{"compound": "Y2Fe3Al", "space_group": "P63/mmc, hexagonal", "method": "DFT-r2SCAN", "maximum spin moment within an atomic sphere [μB]": 2.63, "energy of the most stable non-altermagnetic spin configuration with respect to the most stable altermagnetic one [meV per magnetic atom]": -205}
{"compound": "CrSnSbO6", "space_group": "P42nm, tetragonal", "method": "r²SCAN+U", "maximum spin moment within an atomic sphere [μB]": 2.45, "energy of the most stable non-altermagnetic spin configuration with respect to the most stable altermagnetic one [meV per magnetic atom]": -1.3}
{"compound": "Ag5Zn2F12", "space_group": "C2/m", "method": "DFT-r2SCAN", "maximum spin moment within an atomic sphere [μB]": 0.46}
{"compound": "Na2Cr2TiS6", "space_group": "C2/m, monoclinic", "method": "DFT-r2SCAN", "maximum spin moment within an atomic sphere [μB]": 2.72}
{"compound": "Hf3VGa2N2", "space_group": "P3m1", "method": "DFT-r2SCAN", "maximum spin moment within an atomic sphere [μB]": 1.22}
{"compound": "Rb2NpPu2S6", "space_group": "C2/m, monoclinic", "method": "r²SCAN+rVV10", "maximum spin moment within an atomic sphere [μB]": 4.69}
{"compound": "EuPtSb", "space_group": "Pnma, orthorhombic", "method": "DFT-r2SCAN", "maximum spin moment within an atomic sphere [μB]": 6.75, "energy of the most stable non-altermagnetic spin configuration with respect to the most stable altermagnetic one [meV per magnetic atom]": -3.7}
{"compound": "Ti2VAu", "space_group": "Ama2, orthorhombic", "method": "DFT-r2SCAN", "maximum spin moment within an atomic sphere [μB]": 1.62, "energy of the most stable non-altermagnetic spin configuration with respect to the most stable altermagnetic one [meV per magnetic atom]": -34}
{"compound": "Ba2InUO6", "space_group": "I4/m, tetragonal", "method": "r²SCAN+U", "maximum spin moment within an atomic sphere [μB]": 0.89}
{"compound": "antiperovskite Mn3SnN", "space_group": "Pm-3m, cubic", "method": "DFT-r2SCAN", "maximum spin moment within an atomic sphere [μB]": 3.17, "lab value": "ordered moment = 2.5 μB (powder, for Mn, 250 K, neutron diffraction)"}
{"compound": "SrIrV2O8", "space_group": "P-3m1", "method": "DFT-r2SCAN", "maximum spin moment within an atomic sphere [μB]": 0.42}
{"compound": "Cs2V5O13", "space_group": "I4mm", "method": "r²SCAN+U", "maximum spin moment within an atomic sphere [μB]": 0.61}
{"compound": "SrFeF5", "space_group": "C2/c", "method": "r²SCAN+U", "maximum spin moment within an atomic sphere [μB]": 4.04, "average spin splitting in the highest 1 eV of occupied states [eV]": 0.019, "avg. spin splitting (CBM to CBM + 1 eV) [eV]": 0.004, "energy of the most stable non-altermagnetic spin configuration with respect to the most stable altermagnetic one [meV per magnetic atom]": 0.0}
{"compound": "Cm2SBr4", "space_group": "C2/c, monoclinic", "method": "r²SCAN+rVV10", "maximum spin moment within an atomic sphere [μB]": 6.73, "energy of the most stable non-altermagnetic spin configuration with respect to the most stable altermagnetic one [meV per magnetic atom]": -2.7}
{"compound": "Ba7AuBi2O2", "space_group": "I4/mmm, tetragonal", "method": "r²SCAN+rVV10", "maximum spin moment within an atomic sphere [μB]": 0.35}
{"compound": "Ni2Pt3Cu3", "space_group": "Immm, orthorhombic", "method": "DFT-r2SCAN", "maximum spin moment within an atomic sphere [μB]": 0.85}
{"compound": "RuOCl2", "space_group": "Immm", "method": "r²SCAN+rVV10", "maximum spin moment within an atomic sphere [μB]": 0.56}
{"compound": "BaV10O15", "space_group": "Cmce, orthorhombic", "method": "r²SCAN+U", "maximum spin moment within an atomic sphere [μB]": 1.75, "energy of the most stable non-altermagnetic spin configuration with respect to the most stable altermagnetic one [meV per magnetic atom]": -0.1}
{"compound": "C3H7CoNO7", "space_group": "P212121, orthorhombic", "method": "r²SCAN+U+rVV10", "maximum spin moment within an atomic sphere [μB]": 2.62, "average spin splitting in the highest 1 eV of occupied states [eV]": 0.011, "avg. spin splitting (CBM to CBM + 1 eV) [eV]": 0.003, "energy of the most stable non-altermagnetic spin configuration with respect to the most stable altermagnetic one [meV per magnetic atom]": 0.8}
{"compound": "Fe5RhPt4", "space_group": "Pmmm, orthorhombic", "method": "DFT-r2SCAN", "maximum spin moment within an atomic sphere [μB]": 3.34}
{"compound": "MnTiO3", "space_group": "P-1, triclinic", "method": "r²SCAN+U", "maximum spin moment within an atomic sphere [μB]": 4.10, "lab value": "MnTiO3 (I, R-3): ordered moment = 4.55 μB (for Mn, neutron diffraction)"}
{"compound": "Ca2TiVO6", "space_group": "P21/m, monoclinic", "method": "r²SCAN+U", "maximum spin moment within an atomic sphere [μB]": 0.76, "average spin splitting in the highest 1 eV of occupied states [eV]": 0.004, "avg. spin splitting (CBM to CBM + 1 eV) [eV]": 0.005, "energy of the most stable non-altermagnetic spin configuration with respect to the most stable altermagnetic one [meV per magnetic atom]": -0.1}
{"compound": "Hf3TiCr8", "space_group": "P3m1, trigonal", "method": "DFT-r2SCAN", "maximum spin moment within an atomic sphere [μB]": 1.38}
{"compound": "AgCo2F6", "space_group": "P-1, triclinic", "method": "r²SCAN+U", "maximum spin moment within an atomic sphere [μB]": 2.66}